ceria (CeO$_2$) by MACE-MPA-0 (a learned potential that was trained on PBE), at its own relaxed structure and not DFT's → ΔH$_f$ -3.39 eV per atom; vs expt.: formation enthalpy -1089 kJ/mol (cerianite, 298.15 K)
Y3Sc2Al3O12 (Ia-3d) by PBE0 → calculated bandgap 6.89 eV; vs expt.: band gap 6.0 eV (garnet, 298 K)
SrBi$_2$O$_6$ (P-31m) by optB86b-vdW → cell length a 5.617 Å, unit-cell parameter c 5.326 Å; vs expt.: a = 5.541, c = 5.34 Å (diffraction)
α-SnS by r2SCAN+rVV10 (remark: of the electrons alone, at long wavelengths) → RI 3.53, birefringence magnitude 0.262; vs expt.: SnS (Pnma): refractive index 3.6 (single crystal, doped, infrared reflectivity)
pyrite-type SiAs$_2$ by PBE+D3 → cell volume per atom 18.1 Å3/atom; vs expt.: volume 18.21 Å³/atom (diffraction)
skutterudite EuOs$_4$Sb$_{12}$ by DFT-LDA → cell length a 9.251 Å; vs expt.: a = 9.319 Å (X-ray diffraction)
skutterudite IrSb$_3$, single point on the r2SCAN geometry by HSE06 hybrid DFT → calculated bandgap 0.68 eV
GaAs by vdW-DF-cx → ΔH$_f$ -0.32 eV per atom; vs expt.: formation enthalpy -17 kcal/mol (298 K)
Cs$_2$ZnGe$_3$Se$_8$ (P2$_1$2$_1$2$_1$) by HSE06 hybrid DFT → ΔH$_f$ -0.75 eV per atom
K$_3$Ta$_2$AsSe$_{11}$ (Cc), at the r2SCAN+rVV10 geometry by HISS → calculated bandgap 2.27 eV
rhombohedral PrAlO$_3$ by r2SCAN meta-GGA → ion-clamped dielectric constant 4.30
Sn$_4$As$_3$ (R-3m) by revPBE (remark: without LO-TO splitting) → highest phonon wavenumber at q = 0 (without LO–TO splitting) 161 cm-1; vs expt.: Sn4As3 (R3m): highest zone-centre phonon 178 cm⁻¹ (single crystal, polarized Raman)